Computed values

formula, space group, theory, cell volume per atom [A^3/atom], experimental value
PbSnO3 (lead tin oxide), P4mm, PET-MAD-S 1.6 (machine-learned potential), 14, PbSnO3 (Fd-3m): volume 15.39 Å³/atom (diffraction)